H2Hg2O3 (space group P-3m1) by DFT (LDA) -> frequency of the lowest Γ-point optical mode (negative values denote imaginary frequencies) -179.4 cm-1
Cs4TaNb3N8 (space group P-4) by DFT-r2SCAN -> calculated minimum direct energy gap 2.218 eV
AgTeS2 (space group Pmn21), -1% biaxial strain in the (010) plane by DFT (LDA) -> calculated band gap 0.00 eV
zinc selenide (space group R-3m) by HSE06+D3(BJ) -> calculated minimum direct energy gap 2.914 eV; vs experimental value: ZnSe (sphalerite, F-43m): band gap = 2.58 eV (at Γ)
C2H3AuClN (space group P21/m), pressurized to 1.5 GPa by HSE06+D3(BJ) -> calculated band gap 4.18 eV
In2Sb2B3N7 (space group Imm2) by BEEF-vdW -> calculated band gap 0.00 eV
KCd2InS4 (space group I-42m) by LMBJ -> m_e* 0.30 m_0
LiCdInTe2Se (space group P1), P1 ordering, 56% unlike pairs by DFT-r2SCAN -> cell volume per atom 31.5 Å^3/atom
TaW2Ti4Cu2 (space group C2/m), fixed TaW2Ti4Mo2 cell by DFT-r2SCAN -> electronic DOS in a window of about ±0.2 eV centered on the Fermi energy 1.098 states/eV per atom
HfSnSe2Te2 (space group C2/m) by DFT-HSE06 (remark: doubtful: it includes the strain energy of another functional's geometry) -> formation energy from the elements -0.70 eV atom⁻¹
C14H10N4O4 (space group P-1) by rVV10 -> cell volume per atom 10.2 Å^3/atom; vs experimental value: volume = 10.53 Å³/atom (298 K, diffraction)
WMoRuNi (space group Pmm2) by DFT-PBEsol -> formation energy from the elements 0.04 eV atom⁻¹
ordered Ge0.4Si0.6 (space group Imma) by DFT-PBEsol -> formation energy from the elements 0.01 eV atom⁻¹
Ba3Mn2FeO9 (space group P3m1), under biaxial strain of +0.75% in the (0001) plane by DFT-r2SCAN -> magnetization M 0.27 Bohr magnetons per atom
In2Ga3P4Sb (space group Cm), uniaxial [010] strain of -1.2% by DFT-r2SCAN -> longest P bond length in the first coordination shell 2.563 Å, average lateral strain 0.288 %
M-carbon (C) by DFT-r2SCAN -> cell volume per atom 5.9 Å^3/atom; vs experimental value: C (Fd-3m): volume = 5.67 Å³/atom (283 K, diffraction)